(100)-oriented AlIn₂Sb₃ surface [I4̄m2, tetragonal], film thickness 9.1 Å; LAK; VBM depth below vacuum 4.79 eV
W3Mo2Si10 [C2/m]; GGA-PBE (remark: doubtful: it includes the strain energy of another functional's geometry); formation energy from the elements -0.39 eV/atom
wurtzite ZnSe [P63mc], (11-20) surface, 4.0 Å film; WC (remark: doubtful: it includes the strain energy of another functional's geometry); E_surf 0.40 J/m² [experiment: ZnSe (F-43m): surface energy = 0.6 J/m² ((110) face, fracture energy, fracture experiments)]
(112̄0)-oriented ordered InAs₀.₅Sb₀.₅ surface [R3̄m, rhombohedral], film thickness 6.2 Å; GGA-PBE; DOS near EF (about ±0.2 eV) 0.699 states/eV per atom
(010)-oriented ordered MoAs₀.₅P₀.₅ surface [Pmc2₁, orthorhombic], film thickness 12.8 Å; GGA-PBE; mean nearest-neighbour (NN) spacing 2.439 Å; film thickness (nucleus to nucleus) 11.43 Å; smallest interatomic separation 2.337 Å
Zn₂CdSe₃ [P3m1, trigonal], Se-site Bi (BiSe) (next to 4 Zn), substituted fraction x = 1/12; GGA-PBE (remark: doubtful: the moment doesn't fit the electron count, so bands are partly filled on this k-mesh); total spin moment per cell 0.556 Bohr magnetons; maximum site-projected spin moment 0.109 Bohr magnetons
Na3Cl2Br [I4/mmm], (110) surface, 11.4 Å film; WC; E_vac − E_CBM 1.83 eV
(112̄0)-oriented ordered ZnS₀.₅Te₀.₅ surface [R3m, rhombohedral], film thickness 6.2 Å; HSE06@PBE; VBM depth below vacuum 6.13 eV
Ga6Al12P3Si2As13 [P31m], close pair; PET-OMat-S (machine-learned potential); E(pair) − E(isolated defects) -0.002 eV
GaTe [R3m, rhombohedral], 2D form, 3 layers thick; HSE06@PBE; calculated minimum direct band gap 1.562 eV [experiment: GaTe (P63/mmc): smallest direct gap = 1.45 eV (film, optical transmission)]
ordered Ge₀.₀₆₂₅Si₀.₉₃₇₅ [Amm2, orthorhombic], neutral Si vacancy (VSi) (site 4 of 8), supercell of 32 atoms, under germanium-rich conditions; PET-OMat-S (machine-learned potential); E_f 3.56 eV
CrCuS₂ [R3m, rhombohedral], Cr-site Zn (ZnCr), substituted fraction x = 1/7; mBJ (remark: doubtful: the moment doesn't fit the electron count, so bands are partly filled on this k-mesh); calculated width of the largest electronic gap close to EF 0.932 eV; calculated gap between the highest occupied and lowest unoccupied levels 0.000 eV [experiment: CrCuS2 (R3m): band gap = 0.83 eV (nanostructure, UV-vis-NIR absorption)]
ZnTe [F-43m]; GGA-PBEsol; calculated VBM–CBM gap 1.23 eV [experiment: band gap = 2.28 eV (zincblende, 300 K)]
(110)-oriented Ti₂HfN₂O surface [I4mm, tetragonal], film thickness 6.5 Å; DFT-LDA; WF 2.69 eV
YThNi4B4C2 [Cmmm]; r2SCAN meta-GGA; Y–neighbour distance averaged over the 4 closest atoms 2.552 Å
(0001)-oriented hexagonal LaCl₃ surface [P6₃/m, hexagonal], film thickness 6.6 Å; PW91; E_vac − E_CBM 3.37 eV
SnO [Pmn21], sheet, 3 layers; DFT-LDA; cleavage energy Ecl 0.30 J/m²
ordered In₀.₅Ga₀.₅S₀.₅Se₀.₅ [R3m, rhombohedral]; DFT-LDA; bulk elastic modulus 33 GPa
As₂Si₃O₉ [P6₃/m, hexagonal], 2D form, 2 layers thick; PBE+D3(BJ); direction-averaged hole mass mh (harmonic mean) 5.657 m_0
(112̄0)-oriented ordered Sr₀.₅Ca₀.₅S₀.₅Te₀.₅ surface [R3m, rhombohedral], film thickness 4.4 Å; GGA-PBE; mean nearest-neighbour (NN) spacing 2.786 Å; film thickness (nucleus to nucleus) 2.925 Å; smallest interatomic separation 2.648 Å
(110)-oriented cubic SbNa₃ surface [Fm3̄m, cubic], film thickness 5.3 Å; AM05; VBM depth below vacuum 2.42 eV [experiment: SbNa3 (P63/mmc): ionisation energy = 3.1 eV (film, photoelectric threshold energy, photoemission threshold)]
Zn₂NCl [R3m, rhombohedral]; PET-OMat-S+D3(BJ) (machine-learned potential); average volume per atom 16.6 Å³ per atom
AlAg [P6̄m2, hexagonal], Ag-site Pd (PdAg), dopant: Pd, 12.5%; GGA-PBE; DOS near EF (about ±0.4 eV) 0.267 states/eV per atom
PtSnS₄ [P2/m, monoclinic], 2D form, 3 layers thick; PBE+D3(BJ); mean nearest-neighbour (NN) spacing 2.427 Å; thickness t measured between outermost atomic centres 13.50 Å; mean interlayer d-spacing 5.343 Å